Crystal	Symmetry	lab value	Functional	Remark	Result
SnCuPF	P4/mmm, No. 123	-	PET-MAD-S 1.6 (machine-learned potential)	-	Voigt–Reuss–Hill shear modulus 35.16 GPa; isotropic Young's modulus in the Voigt–Reuss–Hill (VRH) scheme 90.82 GPa; single-crystal elastic constant C11 96.98 GPa; single-crystal elastic constant C12 38.81 GPa; single-crystal elastic constant C13 34.10 GPa; single-crystal elastic constant C33 320.1 GPa
B3 MgO	-	MgO (Fm-3m): volume = 9.34 Å³/atom (296 K, diffraction)	rigid-ion Morse (force field)	-	volume 12 Å³/atom
InGaPSb	R3m	-	DFT-PBEsol	without LO-TO splitting	highest optical phonon frequency at Γ 330 cm-1
AlSc2N3	Immm, No. 71	-	DFT-PBE	-	Voigt–Reuss–Hill shear modulus 147.5 GPa; isotropic Young's modulus in the Voigt–Reuss–Hill (VRH) scheme 357.9 GPa